According to GGA-PBEsol, Y2SiGeO7 [Cm] has a harmonic average of the effective mass of holes over crystal directions of 2.864 m₀ and an enthalpy of mixing ΔH_mix from the C2/m end members Y2Si2O7 and Y2Ge2O7 of 5.475 meV/atom.
At the GGA-PBEsol level, Ni3Fe [I4/mmm] shows a cell parameter a of 3.487 Å, a unit-cell parameter c of 6.971 Å, a crystal density of 9.089 g/cm³, an average distance from each atom to its closest neighbor of 2.465 Å and a minimum atomic pair distance r_min of 2.465 Å.
At the DFT-LDA level, the TaTiO4(010) surface [Cmmm] (13.6 Å thin film) (remark: doubtful: it includes the strain energy of another functional's geometry) shows a surface energy of 0.85 J m-2.
According to PW91, the (010) surface of WP2 [Cmc21] (11.1 Å film) (remark: doubtful: it includes the strain energy of another functional's geometry) has a surface energy of 1.41 J m-2.
At the HSE06@PBE level, SnSi5C6 [Cm] shows a computed largest gap near EF of 1.766 eV and a computed HOMO-LUMO gap of 1.766 eV.
According to PET-MAD-S 1.6 (machine-learned potential), YSc4N5 [I4/m] has an arithmetic mean of the Voigt and Reuss shear moduli of 151.7 GPa, a modulus of elasticity (Hill average) of 355.1 GPa, an elastic stiffness coefficient c11 of 383.9 GPa, an elastic stiffness coefficient c12 of 78.03 GPa, an elastic stiffness coefficient c13 of 79.19 GPa and an elastic stiffness coefficient c33 of 375.5 GPa.
According to optB88-vdW, manganese incorporated on the zinc sublattice (Mn_{Zn}) in CdHgZnS3 [P3m1] (+2% biaxial strain in the (0001) plane (indexed on the ordered cell), 1 in 4) has a ΔE_sub of 0.38 eV.
According to GGA-PBEsol, ScInGa2O6 [P-3m1] has a computed largest gap near EF of 2.140 eV and a computed HOMO-LUMO gap of 2.140 eV.
At the SevenNet-l3i5 (machine-learned potential) level, the ilmenite-type magnesium metastannate(0001) surface [R-3] (4.6 Å thin film) shows a surface energy of 0.81 J m-2.
At the PET-OMat-S (machine-learned potential) level, the (10-10) surface of AlCu [R-3m] (7.1 Å film) shows a surface energy of 1.04 J m-2.
At the PBE+D3 level, Al3PAs2 [Imm2] shows a computed largest gap near EF of 1.470 eV and a computed HOMO-LUMO gap of 1.470 eV.
At the GGA-PBEsol level, Co2InSb [P21] shows a near-Fermi-level density of states (DOS, window half-width ≈ 0.2 eV) of 0.603 states/eV per atom.
According to DFT-LDA, the alpha-moly disilicide(001) surface [I4/mmm] (7.9 Å thin film) (remark: doubtful: it includes the strain energy of another functional's geometry) has a surface energy of 2.57 J m-2.
At the GGA-PBEsol level, the B20 manganese silicide(001) surface [P213] (4.5 Å thin film) shows an average distance from each atom to its closest neighbor of 2.339 Å, a film thickness measured between the outermost atomic centers of 2.985 Å and a minimum atomic pair distance r_min of 2.306 Å.
At the HSEsol level, the (110) surface of SnS2 [I-42d] (9.5 Å film) shows a computed minimum direct energy gap of 2.329 eV. Experimentally, bulk SnS2 (P-3m1) has a smallest direct gap of 2.88 eV (optical measurement).
At the GGA-PBEsol level, the (100) surface of PtNiGeSi [Pmn21] (5.3 Å film) shows a surface energy of 1.69 J m-2.
According to PBE0@PBE, the InAl2Sb3(11-20) surface [P3m1] (9.0 Å thin film) has a computed energy gap of 2.00 eV.
At the GGA-PBEsol level, the w-aluminium nitride(10-10) surface (5.4 Å thin film) shows a CBM depth below vacuum of 3.18 eV. Experiment gives AlN (wurtzite, P63mc) an electron affinity of 1.9 eV (298 K).
At the HSE06 hybrid DFT level, a two-dimensional crystal of Hf2TiS6 [C2/m] (1-layer slab) shows a computed minimum direct energy gap of 1.472 eV.
At the SCAN level, a neutral oxygen interstitial (O_{i}) in Pb2TiHfO6 [Pmm2] (30-atom cell, chemical potentials of the pure elements) (remark: doubtful: it includes the strain energy of another functional's geometry) shows an E_f of 1.18 eV.
According to DFT-LDA, the (100) surface of KCdSb [P4/nmm] (11.9 Å film) (remark: doubtful: the gap is so narrow that the bands may be crossed or inverted) has a computed minimum direct energy gap of 0.071 eV.
At the PET-OMat-S (machine-learned potential) level, ZnAl3C3 [R3m] shows a compression modulus of 147 GPa.
At the PET-MAD-S 1.6 (machine-learned potential) level, GaBAsSb [R3m] shows a frequency of the lowest Γ-point optical mode (negative values denote imaginary frequencies) of 76.13 cm⁻¹.
At the r2SCAN meta-GGA level, Ni substituting for Co in CsCl-type CoSi [Pm-3m] (1 in 16) (remark: doubtful) shows a total spin moment per cell of 12.57 μ_B.
At the PW91 level, the zinc-blende cadmium(II) sulfide(110) surface (6.2 Å thin film) shows a computed energy gap of 1.76 eV. When bulk CdS (sphalerite, F-43m) is measured, the band gap is 2.42 eV (298 K).
According to GGA-PBE, Zn15PS14 [Cm] has a cell parameter a of 6.657 Å, a b of 11.53 Å and a unit-cell parameter c of 15.94 Å.
According to PET-OMAD-S (machine-learned potential), W2S5O [I4/mmm] has an arithmetic mean of the Voigt and Reuss shear moduli of 41.79 GPa, a modulus of elasticity (Hill average) of 112.0 GPa, a Γ-point frequency of the computational cell's topmost phonon branch of 701.4 cm⁻¹ and a VRH Poisson's ratio of 0.340.
According to GGA-PBEsol, the GeSiO4(010) surface [Pc] (21.2 Å thin film) has an average distance from each atom to its closest neighbor of 1.653 Å, a film thickness measured between the outermost atomic centers of 20.55 Å and a minimum atomic pair distance r_min of 1.619 Å.
According to GGA-PBEsol, the 4H hexagonal elemental silver(0001) surface (7.0 Å thin film) (remark: doubtful) has a near-Fermi-level density of states (DOS, window half-width ≈ 0.2 eV) of 0.308 states/eV per atom.
According to PBE+D3(BJ), a neutral sulfur vacancy defect (Vac_{S}) (next to 3 Mo) in NbMoS4 [P-6m2] (24 atoms/cell) has an avg. 1NN radial relaxation around the defect (+ outward, − inward) of -0.017 Å and a maximum host-atom displacement Δr_max of 0.060 Å.
According to DFT-LDA, InGa2AlP4 [Pm] has an average volume per atom of 21.0 Å³ per atom.
At the r2SCAN meta-GGA level, KNa5Au2O2 [I4/mmm] (remark: doubtful: it includes the strain energy of another functional's geometry) shows a ΔEf of -0.91 eV per atom.